DFT results

GAM run on tetragonal Hf₂Ru [P4/mmm, tetragonal] (remark: without LO-TO splitting) finished: highest Γ-point phonon frequency = 204 1/cm
r2SCAN+rVV10 run on trigonal Ge₃STe₅ [P3m1, trigonal] finished: E_f = 0.05 eV/atom
HSE06 run on TaAl2Cu [P4/mmm] (remark: doubtful: it includes the strain energy of another functional's geometry) finished: E_f = -0.30 eV/atom
r2SCAN run on A-La₂O₃ finished: Hill-averaged shear modulus G_H = 42.02 GPa, polycrystalline Young's modulus (Hill) = 113.1 GPa, C11 = 212.1 GPa, C12 = 128.4 GPa, C13 = 85.20 GPa
PBEsol run on InZr2Ti [P4/mmm] finished: electronic DOS in a window of about ±0.2 eV centered on the Fermi energy = 0.934 states/eV per atom, Fermi velocity averaged over the Fermi surface = 2.935 10⁵ m/s, direction-averaged Drude plasma frequency = 4.225 eV, Drude ħω_p (ab-plane component) = 4.363 eV, Drude plasma energy ħω_p along the c axis = 3.934 eV, orientationally averaged ρλ figure of merit = 11.94 10⁻¹⁶ Ω m²
GFN1-xTB (tight binding) run on pyrite-type SiN₂, uniaxial strain ε = +0.5% along [110] finished: strain energy per atom = 0.376 meV atom⁻¹, σ_uniaxial (tensile > 0) = 3.126 GPa
HSE06 run on cubic ScHfMo₄ [F4̄3m, cubic] finished: E_f = -0.05 eV/atom
PBEsol+DMFT run on HfRuVN3 [Imm2] finished: largest long-lived d-shell local moment in the paramagnetic state = 0.278 Bohr magnetons, maximum equal-time d-shell moment = 1.687 Bohr magnetons, effective mass enhancement = 1.312
HSE06 run on monoclinic ordered Mo₀.₂₅W₀.₇₅ [P2/m, monoclinic], constrained to the TiW₃ lattice finished: computed band-gap energy = 0.00 eV
LDA run on tetragonal ordered Sc₀.₅In₀.₅N [P4/nmm, tetragonal] finished: average volume per atom = 11.5 Å^3/atom
PBEsol+SOC run on hexagonal FeGe [P6/mmm, hexagonal], uniaxial strain ε = -3.6% along [11̄00] finished: electronic DOS in a window of about ±0.2 eV centered on the Fermi energy = 0.812 states/eV per atom, largest atomic spin magnetic moment = 1.633 Bohr magnetons, largest orbital moment magnitude on any atom = 0.048 Bohr magnetons; vs measured: unstrained FeGe (B35-type hexagonal kagome (CoSn type), P6/mmm): ordered moment = 1.5 μB (single crystal, for Fe, neutron scattering)
OFR2 run on cubic NbIr₃ [Pm3̄m, cubic], uniaxial strain ε = +3% along [111] finished: average volume per atom = 15.0 Å^3/atom; vs measured: unstrained NbIr3 (Pm-3m): volume = 14.75 Å³/atom (diffraction)
WC run on tetragonal La₃ZnIn₂ [P4/mmm, tetragonal], +2.25% (001) biaxial strain finished: average volume per atom = 28.7 Å^3/atom
HSE06 run on MgCd2HgTe4 [Pm], at 4 GPa finished: computed minimum direct energy gap = 1.532 eV
rev-vdW-DF2 run on tetragonal LaOsSi₃ [I4mm, tetragonal], (001) plane strained biaxially by -3%, remaining dimensions unchanged finished: electronic DOS in a window of about ±0.2 eV centered on the Fermi energy = 0.373 states/eV per atom, strain energy per atom = 29.93 meV atom⁻¹, mean in-plane stress σ_∥ (positive = tensile) = -9.330 GPa
r2SCAN+rVV10 run on tetragonal Ni₂CuGa [P4/mmm, tetragonal] finished: average volume per atom = 11.2 Å^3/atom